With PBE+D3(BJ), we obtain for Sc2Te3 [R-3m, #166] an elastic modulus C33 of 55.01 GPa, an elastic modulus C44 of 17.89 GPa, a ν (Hill average) of 0.231, a longitudinal wave velocity of the polycrystalline aggregate of 3.414 km/s, an aggregate shear-wave velocity VS of 2.019 km/s and a Debye temperature derived from elastic moduli of 218.2 K.
With rSCAN, we obtain for LiCo6P4 [P-6m2] a computed Eg of 0.00 eV.
Calculations on AlInCdO4 [R3m, #160] (under biaxial strain of +1.5% in the (0001) plane, other dimensions fixed) with LAK (remark: doubtful) yield a direction-averaged hole mass mh (harmonic mean) of 3.697 m0.
With PET-MAD-S 1.6+D3(BJ) (machine-learned potential), we obtain for Hg4SSeTe2 [Amm2, #38] a formation enthalpy of -0.20 eV/atom.
With PBEsol, we obtain for Zn2CdMg3S6 [P3m1, #156] (remark: without LO-TO splitting) a highest-frequency Γ mode without LO–TO splitting of 403 cm⁻¹.
Calculations on ScSbSeTe2 [Cm] with PET-MAD-S 1.6+D3(BJ) (machine-learned potential) yield a K0 of 37 GPa.
Calculations on GaIn2SbAs2 [P3m1, #156] with PBE yield a density of 5.307 g cm⁻³, a nearest-neighbor distance averaged over all atoms of 2.619 Å, an a-axis lattice constant of 4.384 Å, a c lattice constant of 10.73 Å and an average nearest-neighbor distance at the 4-coordinate Sb site of 2.734 Å.
With SCAN, we obtain for fcc Ti a volume per atom of 17.2 Å^3/atom. Experimentally, Ti (P63/mmc) has a volume of 17.66 Å³/atom (diffraction).
With PBE+D3(BJ), we obtain for PtVSSe3 [P3m1, #156] (under biaxial strain of +0.8% in the (0001) plane) a D(E) averaged from about 0.2 eV below to about 0.2 eV above EF of 0.396 states/eV per atom, a degree of spin polarisation around EF of 75.90 %, a max. atomic spin moment ms of 1.302 μB, an energy difference ΔE with respect to the unstrained lattice of 1.046 meV per atom and a mean in-plane stress σ∥ (positive = tensile) of 1.176 GPa.
With optB88-vdW, we obtain for ordered Sn0.5Si0.125Ge0.375 [Cm, #8] (under biaxial strain of -3% in the (001) plane) a volume per atom of 29.0 Å^3/atom.
Calculations on CsCu2Cl3 [Cmcm] with PBE yield a computed Eg of 1.90 eV. As measured, CsCu2Cl3 (Cmcm) has an optical gap of 4.33 eV (film, 90 K, optical absorption).
Calculations on Mo6SbS8 [R-3] (+3% biaxial strain in the (0001) plane) with r2SCAN yield a D(E) averaged from about 0.4 eV below to about 0.4 eV above EF of 0.418 states/eV per atom, an energy difference ΔE with respect to the unstrained lattice of 12.62 meV per atom and a mean in-plane stress σ∥ (positive = tensile) of 3.381 GPa.